Calculated properties

IrO3(10-11) in R-3c was studied in r2SCAN, where its work function equals 6.79 eV. Within r2SCAN, Bi6SbO12(11-20) in R-3 is found to have a work function of 4.03 eV. Within PBEsol, CePt2Be2N(110) in I4/mmm is found to have a work function of 4.00 eV. ScMo(110) in Pm-3m was studied in r2SCAN, where its work function equals 3.38 eV. La2MgAl3(11-23) in R-3m was studied in r2SCAN+rVV10, where its work function equals 3.32 eV. The (112) surface of Ta5W3 in P4/mmm was studied in r2SCAN+rVV10, where its work function equals 4.27 eV. Experimentally, FeSn (hexagonal kagome (alternating Fe3Sn and Sn2 layers), P6/mmm) has a work function of 4.1 eV (film, (0001) face, secondary electron cut-off photoemission). Within r2SCAN, kagome FeSn(20-21) in P6/mmm is found to have a work function of 4.24 eV. Within r2SCAN, Ag8Zn2Ga(111) in C2/m is found to have a work function of 4.27 eV. Within r2SCAN, SrAg2In2(012) in Pnma is found to have a work function of 3.39 eV. Hf4NiGa(310) in P4/mcc (without spin polarization) was studied in PBEsol, where its work function equals 3.93 eV. Within r2SCAN+rVV10, Ta5W(11-2) in C2/m is found to have a work function of 4.94 eV. CaGa4(112) in I4/mmm was studied in r2SCAN, where its work function equals 3.94 eV.